formula, symmetry, system, expt., method, remark, result
hexagonal diamond elemental tin, No. 194, -, "Sn (I41/amd): shear modulus = 18.4 GPa (cast); Sn (body-centred tetragonal, I41/amd): Young's modulus = 55 GPa", GFN1-xTB (tight binding), -, VRH shear modulus G 20.73 GPa; E_VRH 55.55 GPa; elastic stiffness c11 88.09 GPa; elastic stiffness c12 46.43 GPa; elastic stiffness c13 39.28 GPa; elastic stiffness c33 94.28 GPa
C15 NbCo2, Fd-3m, -2% biaxial strain in the (001) plane, unstrained NbCo2 (Fd-3m): volume = 12.95 Å³/atom (diffraction), PBE, -, cell volume per atom 12.4 Å³ per atom
monoclinic SnWO5, No. 6, +1% biaxial strain in the (001) plane, -, PBE, doubtful: the gap is so narrow that the bands may be inverted, hole conductivity effective mass (directional harmonic mean) 2.219 m_e
tetragonal CaTl2Si2, No. 99, "+1% biaxial strain in the (110) plane, other dimensions held", -, PBEsol, -, calculated band gap 0.00 eV
tetragonal TlAsGe2N4, No. 82, -, -, PBEsol, -, a 5.167 Å; c-axis lattice parameter 8.293 Å; D_calc 7.209 g cm⁻³; average nearest-neighbor distance 2.005 Å; shortest N–neighbor distance in the first coordination shell 1.883 Å; d_max from N to its first coordination shell 1.890 Å
Y2O3, Pbcn, -, Y2O3 (Ia-3): band gap = 5.5 eV, HSE06@PBE, -, calculated minimum vertical band gap 6.169 eV
monoclinic TaHfW2N4, No. 8, -, -, PET-MAD-S 1.6 (machine-learned potential), -, formation energy -0.94 eV atom⁻¹
trigonal GaAlNAs, No. 156, -, -, PBE, -, cell volume per atom 16.9 Å³ per atom